Calculated properties

- hexagonal GST124: r2SCAN r2SCAN band gap before spin-orbit correction 0.33 eV
- CsSrVO4 in P21/m, monoclinic: r2SCAN r2SCAN band gap before spin-orbit correction 4.45 eV
- Cs3Rb3CdBr8 in R-3m, rhombohedral: r2SCAN r2SCAN band gap before spin-orbit correction 4.00 eV
- LiCu3Br4 in I-42m, tetragonal: r2SCAN r2SCAN band gap before spin-orbit correction 1.52 eV
- Rb2KCl3 in Immm, orthorhombic: r2SCAN r2SCAN band gap before spin-orbit correction 5.71 eV
- Zn3In2O6 in P1, triclinic: r2SCAN r2SCAN band gap before spin-orbit correction 1.22 eV [observed: Zn3In2O6 (lamellar, wurtzite-type ZnO slabs interspersed with InO3 lamella, R-3m): band gap 2.6 eV]
- NaBa2LaF8 in I-4m2, tetragonal: r2SCAN r2SCAN band gap before spin-orbit correction 7.41 eV
- scandium aluminate (ScAlO3) in P21/m, monoclinic: r2SCAN r2SCAN band gap before spin-orbit correction 5.43 eV
- Ca3Ga2P4 in Pnnm, orthorhombic: r2SCAN r2SCAN band gap before spin-orbit correction 0.95 eV
- C2H13NO12Se2U in P-1, triclinic: r2SCAN r2SCAN band gap before spin-orbit correction 2.94 eV
- C12H9Ag3As2N2O12 in P-1, triclinic: r2SCAN r2SCAN band gap before spin-orbit correction 1.04 eV
- Rb5GeP3 in Pnma, orthorhombic: r2SCAN r2SCAN band gap before spin-orbit correction 1.00 eV
- C16H12Cl2O3 in Cc, monoclinic: r2SCAN r2SCAN band gap before spin-orbit correction 2.89 eV
- Bi2O2(SO4) in C2/c, monoclinic: r2SCAN r2SCAN band gap before spin-orbit correction 3.34 eV
- Ca6N3IBr2 in P-3m1: r2SCAN r2SCAN band gap before spin-orbit correction 2.74 eV
- Sr5CrN5 in C2/m: r2SCAN r2SCAN band gap before spin-orbit correction 0.35 eV
- Hg3O(AsO4) in P21/c, monoclinic: r2SCAN r2SCAN band gap before spin-orbit correction 1.92 eV
- Tl2PbBr4 in Pbam, orthorhombic: r2SCAN r2SCAN band gap before spin-orbit correction 2.93 eV
- C2H3Cd2N3O5S in C2/c, monoclinic: r2SCAN r2SCAN band gap before spin-orbit correction 4.31 eV
- K2Sr3I8 in C2/m, monoclinic: r2SCAN r2SCAN band gap before spin-orbit correction 4.68 eV
- C4H14N16O2 in P-1, triclinic: r2SCAN r2SCAN band gap before spin-orbit correction 3.58 eV
- MgHfSe3 in Cmc21, orthorhombic: r2SCAN r2SCAN band gap before spin-orbit correction 1.65 eV
- LaTaS4 in I41/amd, tetragonal: r2SCAN r2SCAN band gap before spin-orbit correction 1.96 eV
- Ba3GaO4F in I4/mcm, tetragonal: r2SCAN r2SCAN band gap before spin-orbit correction 4.77 eV
- Ba4Pd3O9 in P1, triclinic: r2SCAN r2SCAN band gap before spin-orbit correction 1.66 eV
- cubic vacancy-ordered double perovskite rubidium hexaiodostannate: r2SCAN r2SCAN band gap before spin-orbit correction 0.21 eV
- Rb2CaCd2Te4 in C2/m, monoclinic: r2SCAN r2SCAN band gap before spin-orbit correction 1.86 eV
- YbIn2S4 in Cccm: r2SCAN r2SCAN band gap before spin-orbit correction 0.06 eV
- half-Heusler ScNiSb: r2SCAN r2SCAN band gap before spin-orbit correction 0.36 eV [observed: band gap 0.38 eV (Arrhenius fit of resistivity)]
- InSb3Se6 in P21/m, monoclinic: r2SCAN r2SCAN band gap before spin-orbit correction 0.40 eV
- ZrBr2Cl6 in C2/c: r2SCAN r2SCAN band gap before spin-orbit correction 2.43 eV
- BaSrYNbO6 in F-43m, cubic: r2SCAN r2SCAN band gap before spin-orbit correction 3.54 eV